crystal, symmetry, case, lab value, method, remark, result
C4H3N3, Pc, uniaxial strain ε = +3% along [001], -, rVV10, doubtful, electron effective mass m* 3.08 m_0
Ba2ZnO3, Immm, +1% uniaxial strain along [100], -, MGGAC, doubtful, hole effective mass (harmonic mean over directions) 1.685 m_0
Fe5Pt4Ni, P4/mmm, -, -, EAM (force field), -, Hill shear modulus 52.83 GPa; Hill-averaged Young's modulus 145.3 GPa; C11 291.6 GPa; C12 135.8 GPa; C13 181.8 GPa; C33 194.7 GPa
cadmium fluoride, Pnma, under biaxial strain of +3% in the (010) plane, unstrained CdF2 (Fm-3m): smallest direct gap = 8.4 eV, DD-r2SCANH, -, computed lowest direct band-gap energy E_dir 6.915 eV